First-principles data

geikielite (TiMgO3), uniaxially strained by -3% along [11-20], zero transverse strain by GGA-PBEsol (remark: doubtful) => direction-averaged hole mass mh (harmonic mean) 1.671 mₑ
spinel Sn3N4 by revTPSS (remark: doubtful) => direction-averaged hole mass mh (harmonic mean) 0.801 mₑ
trigonal ZrS2 (space group #164) by PBE+D3(BJ) => direction-averaged hole mass mh (harmonic mean) 0.625 mₑ
monoclinic ZnCdMg6O8 (space group #12), uniaxially strained by +2.25% along [100] by GGA-PBE => direction-averaged hole mass mh (harmonic mean) 1.050 mₑ, strain-induced change in total energy 3.989 meV per atom, uniaxial stress (+ tensile, − compressive) 5.766 GPa
Mg3Hf2O7 (space group Cmc21), +4.5% biaxial strain in the (001) plane, other dimensions held by vdW-DF-C09 => direction-averaged hole mass mh (harmonic mean) 0.896 mₑ
monoclinic Ga3In2B3N8 (space group #6) by GGA-PBEsol => direction-averaged hole mass mh (harmonic mean) 0.551 mₑ
rhombohedral AlSc2InS6 (space group #146) by LDA => direction-averaged hole mass mh (harmonic mean) 1.214 mₑ
H2SeO3 (space group P1), at 4 GPa by GLLB-SC (remark: doubtful) => direction-averaged hole mass mh (harmonic mean) 2.215 mₑ
Ge4S3Se (space group Imm2) by rev-vdW-DF2 => direction-averaged hole mass mh (harmonic mean) 0.126 mₑ
SnSSe, isolated sheet, under an in-plane biaxial strain of +3% by r2SCAN+D3(BJ) => direction-averaged hole mass mh (harmonic mean) 0.587 mₑ, strain-induced change in total energy 18.80 meV per atom, mean in-plane 2D stress (positive = tensile) 2.439 N/m
Sn2S3Se (space group Ima2), +2% biaxial strain in the (001) plane, other dimensions held by GGA-PBEsol (remark: doubtful) => direction-averaged hole mass mh (harmonic mean) 0.804 mₑ
Sn2GaNbO6 (space group P4/mmm) by mBJ (remark: doubtful) => direction-averaged hole mass mh (harmonic mean) 0.493 mₑ
orthorhombic ZnK4P2 (space group #20) by r²SCAN (remark: doubtful) => direction-averaged hole mass mh (harmonic mean) 4.369 mₑ
monoclinic ZnSnS2 (space group #8) by PBE+D3(BJ) => direction-averaged hole mass mh (harmonic mean) 0.334 mₑ, Hill shear modulus 21.73 GPa, Young's modulus (Voigt–Reuss–Hill average) 54.50 GPa, Poisson's ratio νH in the Hill approximation 0.254
monoclinic Al3Sc2BN6 (space group #8) by r²SCAN => direction-averaged hole mass mh (harmonic mean) 2.663 mₑ
orthorhombic Sn2CN4 (space group #41) by RPBE (remark: doubtful) => direction-averaged hole mass mh (harmonic mean) 1.278 mₑ
trigonal Zn2SSe (space group #156) by MS2 => direction-averaged hole mass mh (harmonic mean) 0.358 mₑ
tetragonal HfGeO4 (space group #113) by r²SCAN => direction-averaged hole mass mh (harmonic mean) 1.884 mₑ
monoclinic HgCd4Mg3Se8 (space group #6), biaxial ε∥ = +1%, (010) plane by revPBE+D3 => direction-averaged hole mass mh (harmonic mean) 0.333 mₑ, strain-induced change in total energy 0.820 meV per atom, mean in-plane stress (negative in compression) 0.498 GPa
orthorhombic ZnCa3F8 (space group #65), biaxial ε∥ = -1.2%, (100) plane by GGA-PBE (remark: doubtful) => direction-averaged hole mass mh (harmonic mean) 3.857 mₑ
KLaTi2O6 (space group Amm2) by RPBE (remark: doubtful) => direction-averaged hole mass mh (harmonic mean) 1.267 mₑ
h-BN (space group P63/mmc), +3% biaxial strain in the (0001) plane, other dimensions held by rev-vdW-DF2 (remark: doubtful) => direction-averaged hole mass mh (harmonic mean) 0.967 mₑ
2H-WSe2, biaxially strained by +1.5% in the (0001) plane, cell otherwise fixed by rev-vdW-DF2 => direction-averaged hole mass mh (harmonic mean) 0.834 mₑ, strain-induced change in total energy 6.231 meV per atom, mean in-plane stress (negative in compression) 3.229 GPa [observed: WSe2 (1H monolayer, P63/mmc): hole mass 0.4 m_e (monolayer, doped, scanning SET compressibility)]
GaB4N3As2 (space group Cm) by r2SCAN+D3(BJ) => direction-averaged hole mass mh (harmonic mean) 0.498 mₑ